How well do first-principles methods describe PrRhO3 (Pnma)?

Formation energy
- calculated, DFT-r2SCAN: -2.346 eV/atom
- calculated, r²SCAN+rVV10: -2.382 eV/atom
- expt.: -1176 kJ/mol, or -2.437 eV per atom (formation enthalpy, extrapolated from measurements at 875 to 1,325 K, at 298 K, from a solid-state electrochemical cell)

Volume
- calculated, r²SCAN+rVV10: 12.25 Å³/atom
- calculated, DFT-r2SCAN: 12.35 Å³/atom
- expt.: 12.13 Å³/atom (294 K, diffraction)